Calculated properties

Al8CoNi4Rh (space group No. 10); r2SCAN meta-GGA; atomic volume 13.1 A^3/atom
Al3AuNi2Y3 (space group No. 189); SevenNet-0 (machine-learned potential); atomic volume 19.2 A^3/atom
FeSc3Sn (space group No. 221); GGA-PBEsol; atomic volume 21.2 A^3/atom
PtF4 (platinum tetrafluoride) (space group No. 109), uniaxial strain ε = +0.75% along [110]; GGA-PBEsol; atomic volume 13.0 A^3/atom; vs measured: unstrained PtF4 (Fdd2): volume 12.71 Å³/atom (293 K, diffraction)
alpha-germanium selenide, biaxially strained by +1.5% in the (001) plane; r2SCAN+rVV10; atomic volume 24.0 A^3/atom; vs measured: unstrained GeSe (Pnma): volume 22.91 Å³/atom (diffraction)
R-phase NiTi (space group No. 147), uniaxial strain ε = +0.5% along [0001]; EAM (force field) (remark: doubtful); atomic volume 14.2 A^3/atom; vs measured: unstrained NiTi (P-3): volume 13.66 Å³/atom (diffraction)
Fe7Ni3 (space group No. 12), uniaxial strain ε = +1% along [001]; GGA-PBEsol; atomic volume 10.9 A^3/atom
RuCoNi2Si8 (space group R-3m), -3% uniaxial strain along [1-100]; MACE-MPA-0 (machine-learned potential); atomic volume 13.6 A^3/atom
Co3Ga2Ge2 (space group No. 166); r2SCAN meta-GGA; atomic volume 12.7 A^3/atom
B2Ni2Y (space group No. 70), uniaxial strain ε = +1% along [001]; GGA-PBEsol; atomic volume 12.0 A^3/atom
H16Na2O12S (space group No. 2), biaxially strained by +2.25% in the (001) plane; HSE06+D3; atomic volume 8.6 A^3/atom; vs measured: unstrained H16Na2O12S (P-1): volume 8.45 Å³/atom (293 K, diffraction)
Co2MoTa (space group No. 11); GGA-PBEsol; atomic volume 13.1 A^3/atom
Hf3Nb3Ir2 (space group Pmm2); HISS; atomic volume 18.0 A^3/atom
Y3ScAl4 (space group Im-3m); r2SCAN meta-GGA; atomic volume 22.4 A^3/atom
Cl4Cu4I2NaRb (space group No. 6); r2SCAN meta-GGA; atomic volume 25.5 A^3/atom
Ba3O7Ti2 (space group No. 44); MACE-MPA-0 (machine-learned potential); atomic volume 14.8 A^3/atom